First-principles data

Mg(pyrazine)[Pt(CN)4] / our DFT code (PBE-D4) / E$_b$(SO$_2$): 69.7 kJ/mol / E$_b$(CO$_2$): 38.8 kJ/mol / diameter of the largest sphere that can pass through the pores: 4.1 Å / pore volume fraction: 53.9 %
MgZn7C4O16 in Pm / r²SCAN / theoretical density: 4.99 g/cm3 / energy above the convex hull of competing phases: 165 meV/atom / atomisation energy per atom: 4.68 eV/atom
HfS$_3$Zn in Pnma / HSE / calculated VBM–CBM gap: 2.7 eV
AlGeSe in P-3m1 / r2SCAN+D4 / E$_{form}$: -0.6 eV/atom
Pb impurity in Ag at 500 °C and −1.5 GPa / VASP (PBE) (remark: positive pressure is hydrostatic tension) / migration barrier for solute–vacancy exchange: 0.308 eV / attempt frequency (ν*): 1.41 THz / activation energy E$_a$ of the impurity diffusion coefficient: 1.34 eV / solute diffusion coefficient as log₁₀ D (D in cm²/s): -10.70
BiCl$_6$LiMg in R3, gap: HSE06, wavelength: 589, thickness: 500 / an independent-particle absorption spectrum (r2SCAN+rVV10, shifted to HSE06's gap) / calculated absorption onset relative to the band gap: 0.03 eV / spread in the absorption edge across light polarizations: 0.33 eV / absorption coefficient at 589 nm: 0.00 per μm / theoretical maximum solar cell efficiency for a film 500 nm thick: 0.0 % / real part of the complex refractive index at 589 nm: 1.98 / 589 nm birefringence: 0.089
ordered Cs$_{0.5}$Rb$_{0.5}$ScO$_2$ in Pmma / r2SCAN+rVV10 / theoretical density: 5.08 g/cm3 / energy above the convex hull of competing phases: 40 meV/atom / atomisation energy per atom: 5.62 eV/atom
threefold-coordinated F adjacent to Ge and La in ZrO$_2$ at Δμ(O) = −3.1 eV / HSE (remark: Fermi level 2 eV below the conduction edge) / E^f: 1.24 eV
AuAlS2 in I-42d / HSE / calculated smallest valence-to-conduction band separation at the same k-point: 1.91 eV
NaCl-type thorium mononitride / r2SCAN+rVV10 / mean atomic volume: 17 Å³ per atom; vs observed: volume = 17.01 Å³/atom (diffraction)
CaMgNi in P-62m / r²SCAN / theoretical density: 3.26 g/cm3 / energy above the convex hull of competing phases: 77 meV/atom / atomisation energy per atom: 2.87 eV/atom / DOS(E$_F$): 0.42 per eV per atom
Ir$_2$Ni$_3$OsPt$_2$ in P4mm / r²SCAN / theoretical density: 17.96 g/cm3 / energy above the convex hull of competing phases: 56 meV/atom / atomisation energy per atom: 5.98 eV/atom / DOS(E$_F$): 0.93 per eV per atom
TiVCo2As2 in P-4m2 / r²SCAN / theoretical density: 7.16 g/cm3 / atomisation energy per atom: 4.70 eV/atom / DOS(E$_F$): 0.301 per eV per atom
Hf6CCl12 in R-3, interstitial H / the study of a defect (r2SCAN+rVV10, against HSE06's band edges) / E$_{form}$ (mid-gap Fermi level, growth conditions favoring the defect): 0.94 eV
NaO$_3$Pa in R-3, (0001) face / r2SCAN+rVV10 / specific surface energy: 0.4 J/m^2
NiPdO4 in P21/c / r2SCAN+rVV10 / theoretical density: 6.76 g/cm3 / energy above the convex hull of competing phases: 56 meV/atom / atomisation energy per atom: 4.13 eV/atom
GaN: GaN with 2 Mg, 1 O and 2 H added, and 2 Ga and 1 N removed, in charge state −1, structure 71670d / our DFT code (PBEsol) / total energy change from the initial state: -2.16 eV
IrMnSn in F-43m / r²SCAN / magnetization M: 0.0 μB per atom
TmNiGe$_{3}$ (thulium nickel germanide) in Cmmm, no. 65 / r²SCAN / mean atomic volume: 17 Å³ per atom
PrRh₃Ge₇ (praseodymium rhodium germanide) in P4bm / r²SCAN (remark: 4f moments left out) / magnetization M: 0.0 μB per atom
CuSTl in P4/nmm / HSE06+D3 / mean atomic volume: 20 Å³ per atom
CoFeZr$_2$ in Fm-3m / r²SCAN / mean atomic volume: 16 Å³ per atom
Si supercell with 2 B inserted, 3 Si deleted and a net charge of −1 (structure no. 489986) / our DFT code (PBEsol) / total energy change from the initial state: -0.24 eV
Pr6Pd13Zn4 in Im-3m / r²SCAN (remark: 4f moments left out) / magnetization M: 0.0 μB per atom
lithium magnesium germanate in Pmn2$_1$, gap: HSE06, wavelength: 589, thickness: 500 / r2SCAN with independent particles and HSE06's gap, where absorption reaches 1 per μm / photon energy at which the absorption coefficient reaches 1 μm⁻¹: 5.88 eV
Y3Si5 on Si, doped to 2 × 10²⁰ cm⁻³ / our DFT code (PBE) / n-type SBH: 0.0499 eV / interfacial separation energy: 2.64 J/m^2 / Fermi-level depth (in the slab's own bands): 0.00 eV / log10 specific contact resistivity, p-type: -8.16 Ω cm²
threefold vacancy beside Ti and Sr in HfO2 at Δμ(O) = −3 eV / VASP (HSE06 single points, Freysoldt) / first-electron trap depth: 2.09 eV / U (correlation energy): 0.988 eV / E$_{binding}$: 2.96 eV
CsInO$_4$Si in Imm2 / r2SCAN+rVV10 / E$_{form}$: -2.4 eV/atom
ω-phase Al$_7$Cu$_2$Fe / r²SCAN / E$_{form}$: -0.2 eV/atom
PPtRa in P2$_1$/c / r²SCAN / magnetization M: 0.0 μB per atom
O$_2$STeU$_2$ in P4mm / r²SCAN / theoretical density: 9.50 g/cm3 / atomisation energy per atom: 6.24 eV/atom / DOS(E$_F$): 0.08 per eV per atom
B$_3$H$_{10}$Na$_3$ in Pm / r²SCAN / magnetization M: 0.0 μB per atom